First-principles data

formula, symmetry, case, method, computed band gap [eV], experiment
rammelsbergite (nickel diarsenide), "Pnnm, orthorhombic", -, HSE03, 0.00, "band gap = 0.05 eV (β, rammelsbergite, marcasite type, ceramic, thermal gap, approximate, from data at 400-500 K, resistivity vs temperature)"
V2CGe MAX phase, -, under +2.25% shear between [1-100] and [11-20], r2SCAN, 0.00, "unstrained V2CGe (MAX phase, P63/mmc): band gap = 0 eV (a metal, no gap)"
rhombohedral VTiC2, "R3m, rhombohedral", -, HSE06, 0.00, -
zinc-blende magnesium selenide, -, under 1.5 GPa pressure, r2SCANh, 4.02, "MgSe (zincblende, F-43m) at ambient pressure: band gap = 4.0 eV"
monoclinic V2Cu4RbCsS8, "Pm, monoclinic", -, optB88-vdW, 1.18, -
tetragonal Cs2TeBr6 (cesium tellurium bromide), "I4/mmm, tetragonal", -, evGW@r2SCAN, 4.06, "Cs2TeBr6 (Fm-3m): optical gap = 2.68 eV (powder, UV-visible absorption)"
Ta3NbPd8, C2/m, -, revTPSS, 0.00, -
orthorhombic CuAgLi, "Imm2, orthorhombic", in the unit cell of AuAgCu, SOGGA, 0.00, -
rhombohedral SnLa2SrO6, "R3, rhombohedral", in the unit cell of CaLa2SnO6, HSE06, 5.56, -
trigonal Ta2BaSe6, "P-31m, trigonal", -, HSE12s, 1.76, -
tetragonal Ag2Na2Br3I, "P4/mmm, tetragonal", -, vdW-DF-cx, 0.73, -
CdI2-type tin diselenide, -, [0001] axis strained uniaxially by +2%, Hartree-Fock, 6.71, SnSe2 (P-3m1): band gap = 1.03 eV (n-type)
monoclinic Na2K2GeO4, "C2/m, monoclinic", -, DD-r2SCANH, 3.59, -
cubic GaNi4Sc, "F-43m, cubic", -, PBEsol, 0.00, -
orthorhombic K2CsBr3, "Immm, orthorhombic", under 6 GPa pressure, HSE06, 6.05, -
cubic SrSiO3 (strontium metasilicate), "Pm-3m, cubic", under 15 GPa pressure, DD-r2SCANH, 7.26, -
triclinic NSe2O, "P-1, triclinic", -, Hartree-Fock, 7.42, -
HfTiN2, R-3m, -, SCAN+rVV10, 0.00, -
orthorhombic CuSr2S3, "Immm, orthorhombic", in the unit cell of Ba2CuS3, HSE06, 0.00, -
orthorhombic MgHgBeSe3, "Imm2, orthorhombic", -, r2SCAN-L, 1.32, -
LiCu3SSe, P3m1, -, r2SCAN+SOC, 0.76, -
rhombohedral InGeS, "R-3m, rhombohedral", -, vdW-DF2, 0.00, -
cubic AlPdTiLi, "F-43m, cubic", in the unit cell of LiZrPdAl, WC, 0.66, -
YFI2, P63/mmc, +1.5% biaxial strain in the (11-20) plane, rVV10, 2.46, -
monoclinic GaIn3SeS3, "Pm, monoclinic", -, LDA, 1.50, -
tetragonal MgSO4 (magnesium sulfate), "I41/amd, tetragonal", -, HSE06, 7.95, -
SrMg2As2O8, R-3, -, r2SCAN+D3(BJ), 4.42, -
trigonal Cu2Cd2Ca3As4, "P-3m1, trigonal", ε_biax = -2.25% in the (11-20) plane, HSE06, 0.75, -
tetragonal Cu2ScMg, "P4/mmm, tetragonal", -, PBEsol, 0.00, -
tetragonal Rh6ZrHf, "P4/mmm, tetragonal", -, HSE06, 0.00, -
orthorhombic Ta5Si, "Cmmm, orthorhombic", -, BEEF-vdW, 0.00, -
RuPSe, P21/c, -, vdW-DF3-opt1, 0.25, -